First-principles data

compound  space group  case  method  remark  result  expt.
LaPt$_2$Ge$_2$  I4/mmm  -  SevenNet-0 (machine-learned potential)  -  average volume per atom 20.2 Å³ per atom  -
Ca$_2$La$_2$IrRu$_3$Sn$_4$  Fmm2  -  r2SCAN+rVV10+SOC  -  density of electronic states g(E) within roughly 0.4 eV on either side of the Fermi level 0.557 states/eV per atom; E$_{mix}$ (ref. CaLaRu$_2$Sn$_2$ and CaLaIr$_2$Sn$_2$, both P4mm) -4.889 meV per atom  -
SrPtP  P63/mmc  -  r2SCAN meta-GGA  doubtful  basal-plane resistivity due to electron-phonon scattering at 300 K 26.06 uOhm cm; phonon-induced electrical resistivity in the c direction at 300 K 600.1 uOhm cm; electron-phonon coupling constant λ 0.738; average distance an electron travels between collisions at 300 K 4.239 nm  -
Sc$_2$RuIr  Fm-3m  -  vdW-DF3-opt1  -  density of electronic states g(E) within roughly 0.2 eV on either side of the Fermi level 0.432 states/eV per atom; average electron speed at the Fermi level 7.705 10⁵ m/s  -
Li$_3$MoO$_3$F$_3$  R3  at 6 GPa  DFT (PBEsol)  -  lowest zone-center optical phonon frequency (negative if imaginary) 177.6 1/cm; ε$_∞$ (isotropic average) 3.134; long-wavelength index of refraction (isotropic average) 1.770; double refraction (n$_e$ − n$_o$) -0.149  -
Ca$_2$Co$_3$Au  R-3m  -  r2SCAN meta-GGA  -  lowest zone-center optical phonon frequency (negative if imaginary) 111.5 1/cm  -
CdZn7Se2Te6  Pmm2  -1.6% biaxial strain in the (010) plane  r2SCAN meta-GGA  -  static relative permittivity 10.4  -
La$_2$O$_3$ (lanthana)  Pbcn  -  GAM  -  ε$_∞$ (isotropic average) 4.667; long-wavelength index of refraction (isotropic average) 2.160  La2O3 (P-3m1): electronic permittivity 4 (refractive index squared); La2O3 (phase not stated): refractive index 1.88 (at 525 nm, approximate, for 500-550 nm)
WTa$_5$C$_6$  C222  -  r2SCAN meta-GGA  -  formation energy from the elements -0.13 eV per atom  -
AlBN2  R3m  at 10 GPa  PET-MAD-S 1.6 (machine-learned potential)  -  average volume per atom 7.9 Å³ per atom  -
CaSn2Sb  P4/mmm  -1.5% biaxial strain in the (001) plane  HSE06 hybrid DFT  -  average volume per atom 26.7 Å³ per atom  -
Mn$_5$Si  Cmmm  at 8 GPa  OFR2  -  density of electronic states g(E) within roughly 0.2 eV on either side of the Fermi level 1.083 states/eV per atom; spin polarization ratio near the Fermi energy 35.66 %; maximum atom-resolved spin moment 2.158 μ_B  -
Sr$_2$Cu$_3$AgTe$_4$  C222  -  HSE06 hybrid DFT  -  average volume per atom 25.6 Å³ per atom  -
Ag2TeS  Cmc21  -  DFT (PBEsol)  -  density of electronic states g(E) within roughly 0.2 eV on either side of the Fermi level 0.161 states/eV per atom; Voigt–Reuss–Hill shear modulus 12.14 GPa; E$_{Hill}$ 34.00 GPa; Poisson's ratio (Voigt–Reuss–Hill average) 0.400; isotropic aggregate V$_P$ 3.319 km s⁻¹; shear sound speed (polycrystalline) 1.356 km s⁻¹  -
MoRhCu2  P4/mmm  -  SG4  -  average volume per atom 13.1 Å³ per atom  -
Cd$_2$Mg$_5$Te$_7$  R3m  -  DFT (PBEsol)  without LO-TO splitting  highest phonon wavenumber at q = 0 (without LO–TO splitting) 278 1/cm  -
Rb$_2$LiRhF$_6$  Fm-3m  -  B1WC  -  average volume per atom 13.7 Å³ per atom  -
HfSnS$_4$  I-4  -  DFT (PBEsol)  -  calculated minimum direct band gap 1.625 eV  -
Ti$_2$Pt$_2$Au$_2$InAl  P-4m2  -  r2SCAN meta-GGA  -  mass per unit volume 12.77 g cm⁻³; average nearest-neighbor distance ⟨d$_{NN}$⟩ 2.707 angstrom; lattice parameter a 4.391 angstrom; lattice parameter c 6.891 angstrom; mean bond length between the Au site and its 13 nearest neighbours 2.918 angstrom  -
Ti$_3$MnFe$_2$  P4/mmm  at 4 GPa  SCAN  -  magnetic moment per atom 0.09 μB per atom  -
MnIrCoGe  F-43m  -  SCAN  -  magnetic moment per atom 1.25 μB per atom  -
GaS (gallium(II) sulfide)  Pnnm  -  r2SCAN+D4  -  average volume per atom 22.1 Å³ per atom  GaS (P63/mmc): volume 21.57 Å³/atom (diffraction)
ordered MgSe$_{0.2}$Te$_{0.8}$  I-4m2  -1% biaxial strain in the (001) plane  HSEsol  -  calculated band gap 2.93 eV  -
RbH$_2$I  Pmmn  -  r2SCAN+D3(BJ)  -  calculated minimum direct band gap 4.916 eV  -
Nb$_2$MoAl  Ama2  -  HSE06 hybrid DFT  -  calculated band gap 0.00 eV  -
CdIn$_2$GeAs$_4$  I-42m  -  r2SCAN meta-GGA  -  formation energy from the elements -0.27 eV per atom  -
Li₂AgInCl₆  R3  -  DFT (PBEsol)  -  average volume per atom 21.1 Å³ per atom  -
AgCNS  Pnnm  +1.5% biaxial strain in the (001) plane  HSE06 hybrid DFT  -  lattice parameter a 7.309 angstrom; lattice constant b 11.66 angstrom; lattice parameter c 4.236 angstrom; mass per unit volume 3.054 g cm⁻³; average nearest-neighbor distance ⟨d$_{NN}$⟩ 1.547 angstrom; shortest C–X distance (X in the first shell) 1.158 angstrom  AgCNS (Pnnm): a = 7.043, b = 11.219, c = 4.083 Å (diffraction, on the paper's own axes); unstrained AgCNS (C2/c): density 4 g/cm³
MnHgS$_2$  Pmc2$_1$  -  r2SCAN+rVV10  not the ground state  maximum atom-resolved spin moment 4.374 μ_B  -
alpha-magnesium chloride  R-3m  +5.4% shear strain between [1-100] and [11-20]  PBEsol+D3  -  calculated minimum direct band gap 5.391 eV  unstrained MgCl2 (R-3m): band gap 9.2 eV
RbC$_2$N$_2$Br  C2/m  -2.25% biaxial strain in the (001) plane  EV93  -  ε$_∞$ (isotropic average) 2.252; long-wavelength index of refraction (isotropic average) 1.501  -
Ta$_3$B$_4$  Immm  -  SevenNet-l3i5 (machine-learned potential)  -  average volume per atom 10.5 Å³ per atom  volume 10.30 Å³/atom (diffraction)